tetragonal ZrScGe (space group P4/nmm, tetragonal) by PET-OMAD-S (machine-learned potential) → energy of formation -0.75 eV/atom
IrPtAl4 (space group C2/m) by MACE-MPA-0 (machine-learned potential) → energy of formation -0.71 eV/atom
tetragonal RhLa₂Se (space group P4/mmm, tetragonal) by mBEEF → energy of formation -1.39 eV/atom
tetragonal Mo₂Si (space group I4/mcm, tetragonal) by DFT (LDA) → energy of formation -0.34 eV/atom
hexagonal CaSrNI (space group P6₃mc, hexagonal) by DFT (LDA) (remark: doubtful: it includes the strain energy of another functional's geometry) → energy of formation -1.48 eV/atom
orthorhombic AlIn₃P₃Sb (space group Pmm2, orthorhombic) by PET-OMat-S (machine-learned potential) → energy of formation -0.24 eV/atom
monoclinic Al₂Ga₂InN₅ (space group Cm, monoclinic) by PET-MAD-S 1.6 (machine-learned potential) → energy of formation -0.91 eV/atom
rhombohedral ordered AlTe₀.₅Se₀.₅ (space group R3m, rhombohedral) by r2SCAN+D3(BJ) → energy of formation -0.58 eV/atom
BeCd2ZnTe4 (space group I-4) by MS-B86bl → energy of formation -0.43 eV/atom
cubic CdNiNb (space group F-43m, cubic) by TPSS → energy of formation 0.33 eV/atom
tetragonal Pt₅CdP (space group P4/mmm, tetragonal) by DFT (r2SCAN) → energy of formation -0.41 eV/atom
tetragonal Al₂CuNi (space group I-4m2, tetragonal) by DFT (PBEsol) → energy of formation -0.38 eV/atom
monoclinic AlScB₂N₄ (space group Pm, monoclinic) by DFT (PBEsol) → energy of formation -1.13 eV/atom
tetragonal InZn₂LiSe₄ (space group I-42m, tetragonal) by DFT (PBEsol) → energy of formation -0.75 eV/atom
rhombohedral Ba₂PBr (space group R-3m, rhombohedral) by PET-OMat-S (machine-learned potential) → energy of formation -1.64 eV/atom
YScCuIn (space group F-43m) by TPSS → energy of formation -0.31 eV/atom
cubic Al₂PdPt (space group Fm-3m, cubic) by DFT (PBEsol) → energy of formation -0.95 eV/atom
monoclinic AuCsTe₂Se (space group C2/c, monoclinic) by DFT (r2SCAN) → energy of formation -0.54 eV/atom
monoclinic Ti₂HfS₃Se₂Te (space group Cm, monoclinic) by optB88-vdW (remark: doubtful: it includes the strain energy of another functional's geometry) → energy of formation -1.35 eV/atom
monoclinic ordered Si₀.₂₅Ge₀.₇₅N (space group Pm, monoclinic) by DFT (r2SCAN) → energy of formation -0.27 eV/atom
tetragonal Ti₃NbC₂N₂ (space group I4/mmm, tetragonal) by DFT (r2SCAN) → energy of formation -1.41 eV/atom
tetragonal Ru₂YbP₂ (space group I4/mmm, tetragonal) by DFT (PBEsol) → energy of formation -1.05 eV/atom
trigonal AlLiCs₂Cl₆ (space group P-3m1, trigonal) by DFT (r2SCAN) → energy of formation -2.13 eV/atom
tetragonal Au₃Ca₂Sr (space group P4/mmm, tetragonal) by DFT (PBEsol) → energy of formation -0.72 eV/atom
ZrAuZn4 (space group P6/mmm) by hybrid DFT (HSE06) → energy of formation -0.28 eV/atom
cubic ordered InAs₀.₂₅P₀.₇₅ (space group Pm-3m, cubic) by r2SCAN+D4 → energy of formation -0.12 eV/atom
tetragonal ZnCsAs (space group P4/nmm, tetragonal) by BEEF-vdW → energy of formation -0.40 eV/atom
tetragonal Pt₃CaSi (space group I4mm, tetragonal) by hybrid DFT (HSE06) → energy of formation -1.05 eV/atom
tetragonal La₂Sb (space group P4/nmm, tetragonal) by vdW-DF-cx (remark: doubtful: it includes the strain energy of another functional's geometry) → energy of formation -0.88 eV/atom; vs measured: La2Sb (I4/mmm): formation enthalpy -1.015 eV/atom (300 K, direct-reaction isoperibol calorimetry)
Sc2B3C (space group Imm2) by PET-OMAD-S (machine-learned potential) → energy of formation -0.83 eV/atom
tetragonal AlCsTe₂ (space group I4/mcm, tetragonal) by PET-MAD-S 1.6 (machine-learned potential) → energy of formation -1.00 eV/atom
LaIrBiO6 (space group P312) by hybrid DFT (HSE06) → energy of formation -1.57 eV/atom